Calculated properties

Task: estimate the r2SCAN+rVV10 result for Cr substituting for Si (9-fold site) in Nb5Si3 (Fmmm) (1 in 12).
Answer: substitutional energy 3.76 eV

Task: estimate the HSEsol result for a sheet of ScGeSe3 (Cmc21) (1 layer) (remark: doubtful).
Answer: work function φ 5.79 eV

Q: What does DFT-r2SCAN give for NbTaAsP (Cm)?
A: The ρ is 9.466 g/cc, the average nearest-neighbor distance ⟨d<sub>NN</sub>⟩ is 2.557 Å, the a-axis lattice constant is 12.08 Å, the b is 3.386 Å, the length of lattice vector c is 6.795 Å and the lattice parameter β (conventional cell) is 106.5 deg.

Task: estimate the DFT-r2SCAN result for CrRh3 (P-6m2).
Answer: N(E) within ~0.4 eV of E<sub>F</sub> 1.066 states/eV per atom

Q: What does PET-OMAD-S (machine-learned potential) give for Sn<sub>6</sub>Te<sub>5</sub> (C2/m)?
A: The shear modulus (VRH average) is 11.39 GPa, the aggregate Young's modulus Y (VRH) is 29.11 GPa, the highest Γ-point phonon frequency of the simulation cell is 121.3 cm⁻¹, the ν<sub>VRH</sub> is 0.278, the polycrystalline longitudinal sound velocity is 2.347 km s⁻¹ and the polycrystalline shear wave velocity is 1.302 km s⁻¹.

Q: What does DFT-r2SCAN give for a (100) slab of Ga<sub>2</sub>AuMgBa (Imm2) (6.7 Å thick) (remark: doubtful)?
A: The N(E) within ~0.2 eV of E<sub>F</sub> is 0.565 states/eV per atom.

Task: estimate the DFT-PBEsol result for RuSr<sub>2</sub>BaO<sub>5</sub> (Imm2).
Answer: atomic volume 15.0 A^3/atom

Task: estimate the DFT-PBEsol result for a Ge<sub>Ni</sub><sup>0</sup> center in NiPdGe (P4/nmm) (24-atom supercell).
Answer: N(E) within ~0.4 eV of E<sub>F</sub> 0.443 states/eV per atom

Q: What does DFT-r2SCAN give for an Al<sub>Ni</sub> center in NiMn<sub>5</sub> (P-62m) (doped with 16.7% aluminum)?
A: The a-axis lattice constant is 4.274 Å, the length of lattice vector c is 3.963 Å, the average of the 12 shortest interatomic distances from the doping site is 2.520 Å and the relative change in volume per atom is 0.991 %.

Q: What does DFT-PBEsol give for a N<sub>C</sub><sup>0</sup> center (site 1 of 2) in Hf<sub>6</sub>C<sub>3</sub>N<sub>2</sub>O (P-1) (36-atom simulation cell, with respect to the elemental phases)?
A: The E<sub>f</sub> is -1.45 eV.

Q: What does GAM give for a (001) film of WZnO<sub>4</sub> (~8 Å thick ({101} of the parent tetragonal lattice))?
A: The EA is 4.85 eV.

Task: estimate the DFT-HSE06 result for Li substituting for Pb in PbO (I4/m) (1 in 12).
Answer: calculated largest E<sub>g</sub> near the Fermi energy 1.837 eV and calculated HOMO-LUMO gap 0.000 eV
Experimentally, undoped PbO (tetragonal alpha-PbO, P4/nmm) has a band gap of 1.9 eV (optical measurement).

Q: What does MS-PBEl give for CrFePd5Pt (Amm2)?
A: The N(E) within ~0.4 eV of E<sub>F</sub> is 0.953 states/eV per atom, the spin polarisation of the electronic states near the Fermi level is 18.00 % and the largest single-site spin moment (m<sub>max</sub>) is 3.500 μB.

Task: estimate the r2SCAN+SOC result for Cu<sub>6</sub>Ba<sub>3</sub>Si<sub>2</sub>Ge (C2/m) (remark: doubtful: it includes the strain energy of another functional's geometry).
Answer: energy of mixing ΔE<sub>mix</sub> (reference states: BaCu<sub>2</sub>Si and BaCu<sub>2</sub>Ge, both in space group R-3m) 0.612 meV/atom

Task: estimate the DFT-PBEsol result for VNbZrCaO<sub>8</sub> (I-4m2).
Answer: electron effective mass m* 0.87 mₑ

Q: What does DFT-PBEsol give for a (100) slab of MoNb<sub>6</sub> (C2/m) (10.2 Å thick)?
A: The N(E) within ~0.2 eV of E<sub>F</sub> is 1.226 states/eV per atom.